Simulation summary

Formula	Space group	Theory	Result	measured
hexagonal AuGeHo	P63mc, #186	DFT (r2SCAN)	volume per atom 20.5 Å^3/atom	volume 20.22 Å³/atom (diffraction)
Ba2Au3As	Fmmm	DFT (r2SCAN)	absorption cross section per unit volume of a small sphere in water from 400 to 700 nm 21 μm²/μm³; absorption cross section per unit volume of a small sphere in water from 700 to 1350 nm 5.1 μm²/μm³	-